{"formula": "Cu2ZnSiS4 (copper zinc silicon sulfide)", "sg": "No. 7", "case": "+2.4% biaxial strain in (100), no Poisson relaxation", "xc": "DFT (r2SCAN)", "remark": "without LO-TO splitting", "highest-frequency Γ mode without LO–TO splitting [1/cm]": 485}
{"formula": "ordered Sn0.5Ge1.5C", "sg": "No. 156", "case": "+0.8% (0001) biaxial strain", "xc": "PET-OMAD-S (machine-learned potential)", "remark": "without LO-TO splitting", "highest-frequency Γ mode without LO–TO splitting [1/cm]": 650}
{"formula": "ordered Cs0.5K2.5Bi", "sg": "No. 156", "xc": "PET-MAD-S 1.6 (machine-learned potential)", "remark": "without LO-TO splitting", "highest-frequency Γ mode without LO–TO splitting [1/cm]": 120}
{"formula": "LaPdCuGa", "sg": "No. 160", "xc": "DFT-PBEsol", "remark": "without LO-TO splitting", "highest-frequency Γ mode without LO–TO splitting [1/cm]": 208}
{"formula": "K4H3F", "sg": "I4/mmm", "case": "at 6 GPa", "xc": "DFT (r2SCAN)", "remark": "without LO-TO splitting", "highest-frequency Γ mode without LO–TO splitting [1/cm]": 827}
{"formula": "InGa2P2As", "sg": "I-4m2", "xc": "DFT (r2SCAN)", "remark": "without LO-TO splitting", "highest-frequency Γ mode without LO–TO splitting [1/cm]": 356}
{"formula": "ScAgSn2", "sg": "No. 123", "xc": "PET-OMAD-S (machine-learned potential)", "remark": "without LO-TO splitting", "highest-frequency Γ mode without LO–TO splitting [1/cm]": 225}
{"formula": "PtAg3", "sg": "No. 221", "case": "+2% (111) biaxial strain", "xc": "DFT (LDA)", "remark": "without LO-TO splitting", "highest-frequency Γ mode without LO–TO splitting [1/cm]": 191}
{"formula": "MgYAuGa", "sg": "F-43m", "xc": "hybrid DFT (HSE06)", "remark": "without LO-TO splitting", "highest-frequency Γ mode without LO–TO splitting [1/cm]": 210}
{"formula": "paramontroseite vanadium dioxide", "case": "under +3.6% shear between [001] and [100]", "xc": "DFT (r2SCAN)", "remark": "without LO-TO splitting", "highest-frequency Γ mode without LO–TO splitting [1/cm]": 620, "observed": "unstrained VO2 (low-temperature phase, P21/c): highest zone-centre phonon = 710 cm⁻¹ (infrared-active, E perpendicular to a_m, infrared spectroscopy)"}
{"formula": "Eu2O2Se", "sg": "No. 164", "xc": "DFT (r2SCAN)", "remark": "without LO-TO splitting", "highest-frequency Γ mode without LO–TO splitting [1/cm]": 405}
{"formula": "ReFeCo", "sg": "No. 156", "xc": "hybrid DFT (HSE06)", "remark": "doubtful; without LO-TO splitting", "highest-frequency Γ mode without LO–TO splitting [1/cm]": 277}
{"formula": "YNi4Sn", "sg": "No. 65", "xc": "PET-OMat-S (machine-learned potential)", "remark": "without LO-TO splitting", "highest-frequency Γ mode without LO–TO splitting [1/cm]": 308}
{"formula": "ordered Li0.5Rb0.5NaSe", "sg": "No. 99", "xc": "DFT-PBEsol", "remark": "without LO-TO splitting", "highest-frequency Γ mode without LO–TO splitting [1/cm]": 312}
{"formula": "La2YO3", "sg": "No. 164", "xc": "MACE-MPA-0 (machine-learned potential)", "remark": "without LO-TO splitting", "highest-frequency Γ mode without LO–TO splitting [1/cm]": 338}
{"formula": "Mg2VO4", "sg": "No. 12", "xc": "DFT-PBEsol", "remark": "without LO-TO splitting", "highest-frequency Γ mode without LO–TO splitting [1/cm]": 734}
{"formula": "BaPtZn", "sg": "No. 194", "case": "uniaxial strain ε = -1% along [11-20]", "xc": "DFT (r2SCAN)", "remark": "without LO-TO splitting", "highest-frequency Γ mode without LO–TO splitting [1/cm]": 176}
{"formula": "Ge2SeTe", "sg": "R3m", "case": "+1.5% uniaxial strain along [1-100]", "xc": "DFT (LDA)", "remark": "without LO-TO splitting", "highest-frequency Γ mode without LO–TO splitting [1/cm]": 210}
{"formula": "SrCuO2", "sg": "No. 63", "case": "at a pressure of 2.5 GPa", "xc": "PET-MAD-S 1.6 (machine-learned potential)", "remark": "without LO-TO splitting", "highest-frequency Γ mode without LO–TO splitting [1/cm]": 582, "observed": "SrCuO2 (Cmcm) at ambient pressure: highest zone-centre phonon = 580 cm⁻¹ (single crystal, polarized far-infrared reflectivity fit)"}
{"formula": "TaMo3Au2", "sg": "No. 38", "xc": "EAM (force field)", "remark": "doubtful: it relaxed to a cell whose proportions differ from the given one's by over 8%; without LO-TO splitting", "highest-frequency Γ mode without LO–TO splitting [1/cm]": 226}
{"formula": "InAl3Sb2As2", "sg": "Amm2", "xc": "DFT-PBEsol", "remark": "without LO-TO splitting", "highest-frequency Γ mode without LO–TO splitting [1/cm]": 338}
{"formula": "rhombohedral ZIS", "sg": "No. 160", "xc": "vdW-DF-cx", "remark": "without LO-TO splitting", "highest-frequency Γ mode without LO–TO splitting [1/cm]": 351}
{"formula": "Zr2RuHg", "sg": "P4/mmm", "case": "on the lattice of Zr2RuZn", "xc": "PET-MAD-S 1.6 (machine-learned potential)", "remark": "without LO-TO splitting", "highest-frequency Γ mode without LO–TO splitting [1/cm]": 212}
{"formula": "Ag2CuAl", "sg": "No. 10", "xc": "DFT-PBEsol", "remark": "without LO-TO splitting", "highest-frequency Γ mode without LO–TO splitting [1/cm]": 276}